Task: estimate the hybrid DFT (HSE06) result for wurtzite cadmium(II) selenide (space group P6_3mc) (-1% biaxial strain parallel to (10-10)).
Answer: atomic volume 29 Å³ per atom
Experimentally, unstrained CdSe (P63mc) has a volume of 28.05 Å³/atom (diffraction).

Q: What does DFT-PBEsol give for CaNiAlSi2 (space group I-4m2) (remark: without LO-TO splitting)?
A: The ω_max(Γ) is 436 1/cm.

Task: estimate the DFT-PBEsol result for Ti3ScSb2P2 (space group P3m1).
Answer: lowest zone-center optical phonon frequency (negative if imaginary) 91.70 1/cm

Q: What does GLLB-SC give for zinc-blende boron monophosphide (under uniaxial strain of +1% in the [110] direction)?
A: The theoretical band gap is 1.7 eV.
Measurements on unstrained BP (zinc blende, F-43m) find a band gap of 2.0 eV.

Q: What does DFT-PBEsol give for Sn3SiO8 (space group P3) (remark: doubtful: the cell and its end members may not have kept one structure)?
A: The mixing enthalpy with respect to P6322 SiO2 and P6322 SnO2 is 10.36 meV/atom.

Q: What does DFT (r2SCAN) give for LaNbO4 (space group Cmc21)?
A: The theoretical direct band gap is 3.602 eV.
Experiment gives LaNbO4 (C2/c) an optical gap of 4.35 eV (from a fit that allows for excitons, at an unstated temperature, by diffuse reflectance, on a powder).

Q: What does DFT-PBEsol give for Bi4S3O4 (space group Amm2) (remark: doubtful)?
A: The m_h* (harmonic average over directions) is 0.609 m₀.

Task: estimate the HSEsol result for NbSi5C4Ge2 (space group P3m1).
Answer: atomic volume 13 Å³ per atom

Task: estimate the DFT-PBEsol result for Na2InGaTe4 (space group I-4).
Answer: m_h* (harmonic average over directions) 0.385 m₀, G_H 5.35 GPa, Hill-averaged Young's modulus 14.77 GPa, elastic tensor component C11 40.26 GPa and elastic tensor component C12 20.13 GPa

Q: What does PBEsol+SOC give for ZrAlSiN (space group P6_3mc) (constrained to the AlTiSiN lattice) (remark: doubtful: the average over energy may be far from the value at the Fermi level itself, and can even change the other way)?
A: The density of electronic states g(E) within roughly 0.2 eV on either side of the Fermi level is 0.527 states/eV per atom.

Q: What does DFT (r2SCAN) give for Re3Si (space group Pm-3n)?
A: The density of electronic states g(E) within roughly 0.2 eV on either side of the Fermi level is 0.877 states/eV per atom.

Q: What does DFT (LDA) give for SnGe4C (space group I-4m2) (pressure: 1 GPa)?
A: The lowest zone-center optical phonon frequency (negative if imaginary) is 55.70 1/cm.